First-principles data

orthorhombic barium metaniobate (space group Pbcn, no. 60) by B3PW91 → calculated E_gap 5.40 eV; vs lab value: BaNb2O6 (C2221): band gap 3.84 eV (powder, diffuse reflectance)
orthorhombic Ni5PdMn (space group Imm2, no. 44) by r2SCAN → magnetic moment 1.09 μB per atom
triclinic C3H5N9 (space group P-1, no. 2), at 4.5 GPa by r2SCAN-L → calculated E_gap 3.05 eV
orthorhombic Zn6SSe2Te3 (space group Pmm2, no. 25) by PBEsol → lowest zone-center optical phonon frequency (negative if imaginary) 40.85 cm⁻¹
In3GaAl2Sb5P (space group Cm) by LAK → formation energy -0.31 eV per atom
monoclinic Ni5PtPd4 (space group C2/m, no. 12), on the lattice of Fe4PtNi5 by BEEF-vdW → magnetic moment 0.49 μB per atom
YNi2Ge2 (space group I4/mmm) by MGGAC → density of states N(E) averaged over approximately EF ± 0.2 eV 0.617 states/eV per atom
rhombohedral Ga2SeTe2 (space group R3m, no. 160) by rev-vdW-DF2 → density of states N(E) averaged over approximately EF ± 0.2 eV 0.408 states/eV per atom
ZrNb3Fe (space group R3m) by r2SCAN → crystal density 8.338 g/cm³, mean nearest-neighbour distance 2.697 angstrom, lattice constant a 4.611 angstrom, lattice constant c 13.81 angstrom, average Fe-site bond length (8 nearest neighbors) 2.763 angstrom
monoclinic HgCd2S2Te (space group Cm, no. 8) by WC → formation energy -0.46 eV per atom
hexagonal Sn2Se (space group P63/mmc, no. 194) by optPBE-vdW (remark: doubtful) → density of states N(E) averaged over approximately EF ± 0.2 eV 0.447 states/eV per atom
Sb2SO6 (space group Ccce), on the lattice of Sb2SeO6 by PBEsol → onset of the high-absorption region (α ≥ 10/μm) 2.948 eV, optical reflectivity at a wavelength of 589 nm 21.77 %, 589 nm refractive index 2.749, extinction coefficient at 589 nm 0.006, 193 nm refractive index 1.754, extinction coefficient at 193 nm 1.814